First-principles data

compound	symmetry	method	remark	result	measured
Pt6EuNaB2	P6/mmm, #191	time-dependent LDA	-	main EELS peak energy (TDDFT) 29.7 eV	-
mercury(II) metavanadate	P-1, #2	GW (G0W0 from r2SCAN)	-	calculated electronic band gap 3.99 eV	-
L12 Rh3Ti	-	r2SCAN meta-GGA	-	magnetic moment per atom 0.00 Bohr magnetons per atom	-
HgBa2O3	P-6m2, #187	r2SCAN+rVV10	without LO-TO splitting	ω_max(Γ) 664 1/cm	-
SrLi2Na2P2	R-3m, #166	r2SCAN+rVV10	-	mass per unit volume 2.41 g/cc; energy relative to competing phases 6 meV per atom; cohesion energy 2.90 eV atom⁻¹	-
Ga6RuMo	Cmmm, #65	r2SCAN meta-GGA	-	mass per unit volume 6.90 g/cc; energy relative to competing phases 68 meV per atom; cohesion energy 3.84 eV atom⁻¹	-
Mg3Ag12Hg3Ga2	R32	GGA-PBEsol	-	magnetic moment per atom 0.00 Bohr magnetons per atom	-
FeLiCs2Cl6	Fm-3m, #225	r2SCAN+rVV10	-	mass per unit volume 3.55 g/cc; energy relative to competing phases 5 meV per atom; cohesion energy 3.50 eV atom⁻¹	-
Ir2ZnGe	Fm-3m	r2SCAN meta-GGA	-	average volume per atom 13.8 Å³/atom	-
praseodymium cobaltate	R-3c, #167	r2SCAN meta-GGA	-	average volume per atom 10.8 Å³/atom	PrCoO3 (Pm-3m): volume = 10.80 Å³/atom (diffraction)
hafnium(IV) sulfide	Fd-3m, #227	r2SCAN+rVV10	-	formation energy per atom -1.80 eV atom⁻¹	-
CuLi2As	P6_3/mmc, #194	r2SCAN+rVV10	-	magnetic moment per atom 0.00 Bohr magnetons per atom	-
PtH	P63/mmc	r2SCAN meta-GGA	-	average volume per atom 9.0 Å³/atom	-
ULi3O4	Pm-3m, #221	r2SCAN+U	-	mass per unit volume 6.65 g/cc	-
Li3VF6	C2/m	r2SCAN+U	the magnetic order is undecided	magnetic moment per atom 0.20 Bohr magnetons per atom	-
Li4BH4Cl3	P31c, #159	GGA-PBEsol	-	largest e_33 over all crystal orientations 0.57 C m⁻²; highest e31,f of a substrate-clamped film 0.43 C m⁻²	-
P2O3S2	P321, #150	r2SCAN+rVV10	-	mass per unit volume 2.10 g/cc; cohesion energy 4.45 eV atom⁻¹	-
In2IBr	Amm2	r2SCAN+rVV10	-	mass per unit volume 5.38 g/cc; energy relative to competing phases 14 meV per atom; cohesion energy 2.67 eV atom⁻¹	-
ThBaN2	P6_3/mmc, #194	r2SCAN meta-GGA	without LO-TO splitting	ω_max(Γ) 497 1/cm	-
Os2PaYGe4	Immm, #71	r2SCAN meta-GGA	-	formation energy per atom -0.53 eV atom⁻¹	-
Ba2OIF	Cmme, #67	r2SCAN+rVV10	-	magnetic moment per atom 0.00 Bohr magnetons per atom	-
MgAs2O4	P4_2/mbc, #135	HSE06 hybrid DFT	-	calculated electronic band gap 4.16 eV	-
LuTaN2	P63/mmc	r2SCAN meta-GGA	-	magnetic moment per atom 0.00 Bohr magnetons per atom	-
double perovskite MgLa2GeO6	-	r2SCAN meta-GGA	-	average volume per atom 11.7 Å³/atom	-
germanium(II) sulfide	R3m, #160	HSE06 hybrid DFT	-	calculated direct gap E_g^dir 2.96 eV	GeS (Pnma): smallest direct gap = 1.59 eV (single crystal, 295 K, photoreflectance)
BaRaI2F2	P4mm, #99	HSE06 hybrid DFT	-	calculated direct gap E_g^dir 5.15 eV	-
BaCaPBr	R3m	r2SCAN+rVV10	-	mass per unit volume 3.79 g/cc; energy relative to competing phases 32 meV per atom; cohesion energy 4.17 eV atom⁻¹	-
Na4H2Cl	R-3m, #166	r2SCAN+rVV10, for the best-conducting or the mean polarisation	-	photon energy at which the imaginary part of the interband dielectric function reaches 1 (highest-conductivity polarization or polarization average) 4.03 eV; energy of the lowest-lying plasmon mode for the most conducting or the mean polarization 1.70 eV	-
Zn4KP3	R-3m, #166	r2SCAN meta-GGA	without LO-TO splitting	ω_max(Γ) 328 1/cm	-
RbZnCO3F	P-6, #174	r2SCAN meta-GGA	-	magnetic moment per atom 0.00 Bohr magnetons per atom	-
Ra2SrF6	P-3m1	HSE06 hybrid DFT	-	calculated direct gap E_g^dir 7.99 eV; mass per unit volume 6.02 g/cc; energy relative to competing phases 27 meV per atom	-
La4As3	I-43d, #220	r2SCAN+rVV10	-	average volume per atom 27.6 Å³/atom	-